Simulation summary

triclinic Ir12PtNi in P-1 | HSE06 hybrid DFT | average volume per atom 13.9 Å^3/atom
SiGe in P63mc | DFT-LDA | average volume per atom 20.9 Å^3/atom
tetragonal Cu6CoPt in P4/mmm, (001) biaxial strain, ε = +1.6% | PET-OMat-S (machine-learned potential) | average volume per atom 12.3 Å^3/atom
tetragonal CoRbC4O4 in I-4 | HSE06 hybrid DFT | average volume per atom 19.0 Å^3/atom; vs experiment: CoRbC4O4 (C2/c): volume = 19.09 Å³/atom (diffraction)